Computed values

wurtzite InP (No. 186) (-0.8% biaxial strain in the (11-20) plane) was studied in DFT (PBEsol), where its mean atomic volume equals 25.1 Å3/atom. Measurements on unstrained InP (F-43m) find a volume of 25.03 Å³/atom (diffraction).
Within DFT (r2SCAN), chalcopyrite CuAlS2 (I-42d) is found to have a mean atomic volume of 18.4 Å3/atom. In experiments on it, the volume is 18.57 Å³/atom (diffraction).